DFT results

| Crystal | Space group | System | Functional | Remark | Result | experiment |
|---|---|---|---|---|---|---|
| Ni$_{3}$Ta | P6$_{3}$/mmc | - | r2SCAN | - | K$_{0}$ 244 GPa | - |
| CHf$_{2}$Tl | P6$_{3}$/mmc | uniaxial strain ε = -1.5% along [0001] | PBEsol | - | average DOS within approximately ±0.2 eV of the Fermi level 0.252 states/eV per atom; strain energy 3.465 meV atom⁻¹; axial stress under uniaxial loading (tensile positive) -3.701 GPa | - |
| hexagonal uranous-uranic oxide | - | P$\bar{6}$2m symmetry prior to optimization | PBEsol | - | atomic volume 14.8 Å3/atom | U3O8 (C222): volume 15.08 Å³/atom (diffraction) |
| Ag$_{2}$GdIn | Fm$\bar{3}$m | +2.25% shear, axes [110] and [001] | r2SCAN | - | average DOS within approximately ±0.2 eV of the Fermi level 0.337 states/eV per atom; mean Fermi velocity ⟨v$_{F}$⟩ 7.306 10⁵ m/s; spin polarization near E$_{F}$ -18.35 %; maximum atom-resolved spin moment 7.141 Bohr magnetons; strain energy 1.428 meV atom⁻¹; tangential stress 0.937 GPa | - |
| CoPt$_{3}$ | P4/mmm | - | OFR2 | - | net magnetization 0.70 Bohr magnetons per atom | Co0.25Pt0.75 (Pm-3m): saturation moment per atom 0.61 μB |
| C$_{3}$I$_{3}$N$_{3}$ | R$\bar{3}$c | - | HSE06+D3 | - | conduction-band effective mass 1.38 mₑ | - |
| Ru$_{4}$Ti$_{3}$V | P4/mmm | - | AM05 | doubtful: it includes the strain energy of another functional's geometry | formation energy per atom -0.59 eV/atom | - |
| Mn2RuAuSb2 | P-4m2 | - | PBEsol | - | formation energy per atom 0.08 eV/atom | - |
| Ge$_{6}$VZr$_{2}$ | C222 | - | BLYP | - | average DOS within approximately ±0.2 eV of the Fermi level 0.460 states/eV per atom | - |
| Rh5TlAl4 | P4/mmm | - | HSE06 | - | atomic volume 14.0 Å3/atom | - |
| BNaSe$_{2}$ | I$\bar{4}$2d | - | HSE06 | - | calculated E$_{g}$ (direct) 3.417 eV; directionally averaged hole effective mass (harmonic mean) 0.390 mₑ | - |
| Co$_{2}$Ga$_{4}$IrPd | R$\bar{3}$m | - | MACE-MPA-0 (machine-learned potential) | - | K$_{0}$ 174 GPa | - |
| Al$_{8}$NbNi$_{2}$ | Immm | +3% (100) biaxial strain | r2SCAN | doubtful: the average over energy may be far from the value at the Fermi level itself, and can even change the other way | average DOS within approximately ±0.4 eV of the Fermi level 0.296 states/eV per atom | - |
| BiP$_{4}$Sb$_{3}$Te$_{4}$ | P1 | - | LDA | without LO-TO splitting | highest Γ-point phonon frequency 379 1/cm | - |
| Sc3Ti5N8 | R-3m | -1% uniaxial strain along [1-100] | N12 | - | average DOS within approximately ±0.4 eV of the Fermi level 0.378 states/eV per atom | - |
| O$_{4}$SiSn | R3m | - | PBEsol+D3(BJ) | - | conduction-band effective mass 0.65 mₑ | - |
| CSiTiV | P$\bar{3}$m1 | uniaxial strain ε = -2.4% along [0001] | HSE06 | - | atomic volume 11.7 Å3/atom | - |
| NbS$_{4}$Se$_{4}$W$_{3}$ | Imm2 | - | rVV10 | - | formation energy per atom -0.74 eV/atom | - |
| Al$_{2}$Au$_{2}$Ni$_{2}$TaZr | P3m1 | - | PBEsol | - | average DOS within approximately ±0.2 eV of the Fermi level 0.460 states/eV per atom | - |
| Ni$_{2}$O$_{6}$TaY | R3 | - | HSE06 | - | formation energy per atom -2.57 eV/atom | - |
| CoO$_{6}$PbRu | P$\bar{3}$1c | - | r2SCAN | - | formation energy per atom -1.14 eV/atom | - |
| AgCuGeS$_{3}$ | Cm | -0.75% (001) biaxial strain | SevenNet-l3i5 (machine-learned potential) | - | strain energy 0.495 meV atom⁻¹; mean in-plane stress σ$_{∥}$ (positive = tensile) -0.513 GPa | - |
| MoNiRuW | Pmm2 | +1.6% [010] uniaxial strain, lateral dimensions fixed | LDA | - | average DOS within approximately ±0.2 eV of the Fermi level 0.993 states/eV per atom; mean Fermi velocity ⟨v$_{F}$⟩ 3.417 10⁵ m/s | - |
| Ca$_{2}$N$_{3}$Nb | C2/c | -2% (010) biaxial strain | r2SCAN | - | calculated E$_{g}$ (direct) 2.701 eV | - |
| WCo3 | R-3m | - | v2-sregTM | - | average DOS within approximately ±0.4 eV of the Fermi level 0.699 states/eV per atom; spin polarization near E$_{F}$ -4.95 %; maximum atom-resolved spin moment 0.515 Bohr magnetons | - |
| Ti4CuAl | P4/mmm | -1.5% biaxial strain in the (110) plane | r2SCAN | - | average DOS within approximately ±0.2 eV of the Fermi level 0.795 states/eV per atom; strain energy 4.353 meV atom⁻¹; mean in-plane stress σ$_{∥}$ (positive = tensile) -2.719 GPa | - |
| As$_{4}$Ga$_{4}$In$_{3}$Sb$_{3}$ | R3m | under 1.5 GPa pressure | SevenNet-0 (machine-learned potential) | - | atomic volume 28.0 Å3/atom | - |
| W2RuAg | P4/mmm | - | PET-OMat-S (machine-learned potential) | without LO-TO splitting | highest Γ-point phonon frequency 221 1/cm | - |
| FeNi$_{5}$ | Cmmm | - | EAM (force field) | - | atomic volume 11.0 Å3/atom | - |
| Pb$_{4}$S$_{6}$SeSn$_{3}$ | Cm | uniaxial strain ε = +2% along [010] | HSE06 | - | atomic volume 26.6 Å3/atom | - |
| BFeNi$_{2}$ | Pnma | +1% (001) biaxial strain | PBEsol | - | maximum first-shell bond length around nickel 2.017 Å; ε$_{⊥}$ (normal to the (001) plane) -0.928 % | - |
| Cs2Zn2SbP | P-6m2 | P-6m2 order with 0% unlike pairs | r2SCAN | - | atomic volume 32.7 Å3/atom | - |